- cubic CoSb3 (cobalt triantimonide) (space group #204): BLYP atomic volume 25 Å^3/atom [experimental value: volume 23.69 Å³/atom (diffraction)]
- diamond-cubic germanium (space group #227): AM05 atomic volume 23 Å^3/atom [experimental value: volume 22.63 Å³/atom (298 K, diffraction)]
- Heusler LiPd2Ge: vdW-DF2 atomic volume 16 Å^3/atom
- SrBi2Nb2O9 (space group Cmc21): revTPSS atomic volume 14 Å^3/atom [experimental value: volume 13.53 Å³/atom (diffraction)]
- monoclinic KYbW2O8 (potassium ytterbium double tungstate) (space group #15): RPBE atomic volume 14 Å^3/atom
- fluorite CdF2 (space group Fm-3m): HSE06+D3 atomic volume 13 Å^3/atom [experimental value: volume 13.03 Å³/atom (diffraction)]
- rock-salt lutetium(III) nitride: GGA-PBEsol atomic volume 13 Å^3/atom [experimental value: volume 13.53 Å³/atom (diffraction)]
- monoclinic Sm2Mn3Sb4S12 (space group #12): GGA-PBE atomic volume 22 Å^3/atom [experimental value: volume 22.05 Å³/atom (293 K, diffraction)]
- AlB2-type yttrium disilicide: RPBE atomic volume 20 Å^3/atom [experimental value: volume 17.53 Å³/atom (diffraction)]
- antifluorite dipotassium selenide (space group #225): r2SCAN+rVV10 atomic volume 37 Å^3/atom [experimental value: volume 37.69 Å³/atom (diffraction)]
- Ca3Cr2Si3O12 garnet: rev-vdW-DF2 atomic volume 11 Å^3/atom [experimental value: volume 10.79 Å³/atom (diffraction)]
- cubic YPtSb (yttrium platinum antimonide) (space group #216): GGA-PBE atomic volume 24 Å^3/atom [experimental value: volume 23.05 Å³/atom (diffraction)]
- orthorhombic CdSb (cadmium monoantimonide) (space group #61): r2SCAN meta-GGA atomic volume 29 Å^3/atom [experimental value: volume 28.46 Å³/atom (diffraction)]
- tetragonal La4InSbS9 (space group #92): PBE+D3 atomic volume 24 Å^3/atom [experimental value: volume 24.90 Å³/atom (293 K, diffraction)]
- trigonal Ba3Bi2TeO9 (space group #165): r2SCAN meta-GGA atomic volume 16 Å^3/atom [experimental value: volume 16.41 Å³/atom (diffraction)]
- cubic ZrTe3O8 (space group #206): revPBE atomic volume 17 Å^3/atom [experimental value: volume 15.06 Å³/atom (293 K, diffraction)]
- triclinic Hg7InS6Cl5 (space group #2): r2SCAN0 atomic volume 26 Å^3/atom [experimental value: volume 25.02 Å³/atom (293 K, diffraction)]
- BaTi4O9 (space group Pmmn): HSE06 hybrid DFT atomic volume 12 Å^3/atom
- trigonal Pb5Ge3O11 (PGO) (space group #143): vdW-DF2 atomic volume 19 Å^3/atom [experimental value: volume 16.76 Å³/atom (diffraction)]
- HgSb4S8 (space group C2/c): vdW-DF-cx atomic volume 23 Å^3/atom [experimental value: volume 24.23 Å³/atom (diffraction)]
- melilite-type distrontium magnesium disilicate: revPBE atomic volume 15 Å^3/atom [experimental value: volume 13.81 Å³/atom (293 K, diffraction)]
- cubic KOs2O6 (space group #227): LAK atomic volume 15 Å^3/atom [experimental value: volume 14.25 Å³/atom (diffraction)]
- rhombohedral CsYTe3O8 (space group #148): PBE+D3 atomic volume 17 Å^3/atom [experimental value: volume 17.48 Å³/atom (298 K, diffraction)]
- triclinic K2Mn(SO4)2·2H2O (space group #2): revPBE (remark: it relaxed far from the starting structure) atomic volume 14 Å^3/atom [experimental value: volume 11.94 Å³/atom (diffraction)]